Calculated properties

| formula | space group | case | method | remark | result | expt. |
|---|---|---|---|---|---|---|
| Ti3Si | P63/mmc | - | DFT-r2SCAN | - | V/N 15 Å^3/atom | - |
| Hg2Zn3S5 | Imm2, No. 44 | - | r2SCANh | - | calculated direct gap E_g^dir 1.77 eV; calculated fundamental gap including spin–orbit effects 1.77 eV; mass density 5.76 g/cm^3; energy above the lowest-energy combination of other phases 22 meV/atom | - |
| GdLuO3 | C2, No. 5 | - | DFT-r2SCAN | - | thermal-conductivity-weighted median phonon mean free path at room temperature from r2SCAN BTE calculations 131.6 nm; proportion of heat-carrying phonon scattering due to four-phonon interactions in an r2SCAN BTE calculation at room temperature 2.5 % | - |
| Ba3Ru2O10 | P3, No. 143 | element: Ru | DFT-r2SCAN | - | isomer shift range δ_max − δ_min over the ⁹⁹Ru sites 0.00 mm/s; ⁹⁹Ru quadrupole coupling 2.14 mm/s | - |
| HgSnF6 | P-1, No. 2 | - | DD-r2SCANH with spin-orbit coupling | - | calculated energy band gap 6.5 eV | - |
| (101) orthorhombic FeSi2 surface | - | spin polarisation off | DFT-r2SCAN | - | WF 4.9 eV | FeSi2 (Cmce): work function = 4.7 eV (film, ultraviolet photoelectron spectroscopy) |
| Zn2Sn3O8 | P63mc, No. 186 | - | DFT-HSE06 | - | calculated energy band gap 3.3 eV | - |
| ScTi3Mo2C6 | R-3m, No. 166 | - | DFT-r2SCAN | - | V/N 10 Å^3/atom | - |
| WMoO6 | P1 | - | r2SCAN+U | - | V/N 13 Å^3/atom | - |
| Na2InAlTe4 | I-4, No. 82 | - | r2SCAN+rVV10 | - | V/N 35 Å^3/atom | - |
| FeRuTe2Se2 | Pm, No. 6 | - | r2SCAN+rVV10 | - | modulus of elasticity in shear 84 GPa; Young's modulus of elasticity 204 GPa | - |
| Na2CaTe | I4/mmm, No. 139 | - | r2SCAN+rVV10 | - | modulus of elasticity in shear 10 GPa; Young's modulus of elasticity 25 GPa | - |
| Mg2HgCdS4 | Pmm2, No. 25 | temperature: 300 | Boltzmann equation in PET-MAD, on a structure that the potential relaxed and DFT didn't | - | mean lattice thermal conductivity κ_L at room temperature (BTE, machine learning potential) 3.31 W/(m·K); κ_L along the highest-κ_L direction (BTE, MLIP, 300 K) 4.52 W/(m·K); lowest principal lattice thermal conductivity (LTC) at room temperature from a phonon BTE calculation with a machine learning potential (MLP) 1.62 W/(m·K); lattice thermal conductivity anisotropy ratio κ_max/κ_min at room temperature (BTE, machine-learned potential) 2.79; κ_L,avg (300 K, isotopically pure, BTE, MLIP) 3.38 W/(m·K); mean ratio of phonon linewidth to phonon frequency at room temperature from the Boltzmann equation with MLIP force constants 2.42 % | - |
| LiMg2GaTe4 | I-42m, No. 121 | temperature: 300 | DFT-r2SCAN | - | largest principal value of the r2SCAN BTE lattice thermal conductivity tensor at room temperature 8.39 W/(m·K); isotope-pure κ_ph at room temperature, averaged over directions (BTE, r2SCAN) 7.24 W/(m·K); proportion of heat-carrying phonon scattering due to four-phonon interactions in an r2SCAN BTE calculation at room temperature 14.5 %; thermal-conductivity-weighted median phonon mean free path at room temperature from r2SCAN BTE calculations 175.0 nm; r2SCAN-BTE κ_l ∥ a at room temperature 6.39 W/(m·K); κ_ph(300 K) parallel to b from the Peierls–Boltzmann equation at the r²SCAN level 6.39 W/(m·K) | - |
| Cs3Ge | I-43m, No. 217 | wavelength: 555, thickness: 200 | DFT-r2SCAN | - | polarization contrast in reflectance at 555 nm 0 points | - |
| AlB2-type TaB2 | P6/mmm | - | linear response in PBEsol | - | EPC constant λ 0.87 | - |
| Gd3ScO6 | P21/c | - | HSE06, on the structure from r2SCAN | - | high-frequency dielectric constant 4.13 | - |
| BeB2O4 | I-4 | - | DFT-r2SCAN | - | formation energy per atom -2.6 eV atom⁻¹ | - |
| CaDy2Ta2WN6 | Cmcm, No. 63 | - | DFT-r2SCAN | - | mass density 11.70 g/cm^3; energy above the lowest-energy combination of other phases 37 meV/atom | - |
| NdYbHf2Si8C3N11 | P1, No. 1 | temperature: 300 | DFT-r2SCAN | - | largest principal value of the r2SCAN BTE lattice thermal conductivity tensor at room temperature 2.36 W/(m·K); isotope-pure κ_ph at room temperature, averaged over directions (BTE, r2SCAN) 2.24 W/(m·K); proportion of heat-carrying phonon scattering due to four-phonon interactions in an r2SCAN BTE calculation at room temperature 9.9 %; thermal-conductivity-weighted median phonon mean free path at room temperature from r2SCAN BTE calculations 2.7 nm; r2SCAN-BTE κ_l ∥ a at room temperature 2.36 W/(m·K); κ_ph(300 K) parallel to b from the Peierls–Boltzmann equation at the r²SCAN level 2.34 W/(m·K) | - |
| Cs3MnH5 | I4/mcm, No. 140 | - | DFT-HSE06 | - | calculated direct gap E_g^dir 3.45 eV | - |
| Zr3Nb2N6 | P63/mmc, No. 194 | - | DFT-HSE06 | - | V/N 12 Å^3/atom | - |
| Ac2MgCd3Al4 | C222, No. 21 | - | DFT-PBEsol | - | net magnetization 0.0 μB per atom | - |
| YCoGe2 | Cmcm | - | phonons alone in r2SCAN, at 300 K | - | electron λ_mfp (300 K, r2SCAN) 6.6 nm | - |
| KTlF2 | P4/nmm, No. 129 | - | DFT-HSE06 | or more | HSE06 hole effective mass along the heaviest direction 50 mₑ | - |
| Ni3Zn2Ga | P-3m1 | - | r2SCAN, from the Fermi surface | - | mean plasma energy ħω_p 6.49 eV | - |
| Ag2Cr3Hf4Si3O24 | Pnc2, No. 30 | - | DFT-r2SCAN | - | V/N 15 Å^3/atom | - |
| LaI3 | R-3c | - | G0W0 with spin-orbit coupling | - | calculated energy band gap 4.4 eV | LaI3 (Cmcm): band gap = 3.3 eV |
| Mg2FeIrO6 | R3 | - | DFT-r2SCAN | - | V/N 10 Å^3/atom | - |
| FePdSi | P-62m | - | DFT-r2SCAN | - | maximum local magnetic moment 2.20 μB; magnetization 0.00 T; magnitude of the spin polarization at the Fermi level 0.00 %; magnetic energy difference ΔE = E_other − E_FM (lowest-energy other order) -71 meV per magnetic atom | - |
| BeP2 | P42/ncm, No. 138 | - | DFT-HSE06 | - | V/N 16 Å^3/atom | - |
| NaAg3Bi2Ni4V6O24 | I212121, No. 24 | - | r2SCAN+U | - | Λ_50 (r2SCAN+U phonon BTE, 300 K) 6.6 nm; four-phonon scattering fraction for heat-carrying modes at room temperature from the Boltzmann transport equation with r2SCAN+U 20.8 % | - |